DFT results

- tetragonal AlInGa2As4 (space group P-4m2), -2.25% [110] uniaxial strain, lateral dimensions fixed: HSE06@PBE theoretical E<sub>gap</sub> 1.17 eV
- Suzuki-type Li<sub>6</sub>MgCl<sub>8</sub>: MACE-MPA-0 (machine-learned potential) (remark: without LO-TO splitting) ω<sub>max</sub>(Γ) 383 1/cm
- Zn2SeTe (space group P3m1), -3.6% uniaxial strain along [0001], other dimensions held: r²SCAN electron effective mass m* 0.15 m₀
- HfN (space group P6<sub>3</sub>mc): RPBE B<sub>0</sub> 180 GPa; vs measured: HfN (Fm-3m): bulk modulus 260 GPa
- TiNb2MoN4 (space group P2/m): GGA-PBEsol cell parameter a 4.962 Å, cell parameter along the b axis 2.883 Å, cell length c 5.670 Å, calculated density 7.895 g cm⁻³, mean NN distance 2.169 Å, lattice parameter β (conventional cell) 90.06 degrees
- PdCuCoSn (space group F-43m), under 5 GPa: GGA-PBE theoretical E<sub>gap</sub> 0.00 eV
- MgAu4Sn (space group F-43m): r²SCAN DOS near E<sub>F</sub> (about ±0.2 eV) 0.286 states/eV per atom
- Y<sub>3</sub>AlN<sub>4</sub> (space group Cmmm), Imma configuration: GGA-PBEsol average volume per atom 13.0 Å^3/atom
- Ni<sub>4</sub>MgSn (space group P-6m2), under 10 GPa: PET-MAD-S 1.6 (machine-learned potential) average volume per atom 12.2 Å^3/atom
- FeCoPtNi (space group Pmmm), -0.75% uniaxial strain along [010]: RPBE theoretical E<sub>gap</sub> 0.00 eV
- SnGeSi4 (space group P3m1), +0.75% uniaxial strain along [1-100]: MACE-MPA-0 (machine-learned potential) average volume per atom 23.3 Å^3/atom
- Cs2AgSbI6 (space group P4/mmm): GGA-PBE B<sub>0</sub> 14 GPa
- GaBP<sub>2</sub> (space group P-4m2): HSE03 theoretical min. direct gap 1.233 eV
- GaAs (space group P6<sub>3</sub>/mmc): WC DOS near E<sub>F</sub> (about ±0.2 eV) 0.447 states/eV per atom, average Fermi velocity 8.575 10⁵ m/s
- ScGe<sub>2</sub>TaO<sub>6</sub> (space group Fm-3m), under 4.5 GPa: r²SCAN average volume per atom 12.6 Å^3/atom
- orthorhombic GeS: rev-vdW-DF2 theoretical min. direct gap 1.172 eV; vs measured: smallest direct gap 1.6 eV (single crystal, room-temperature absorption)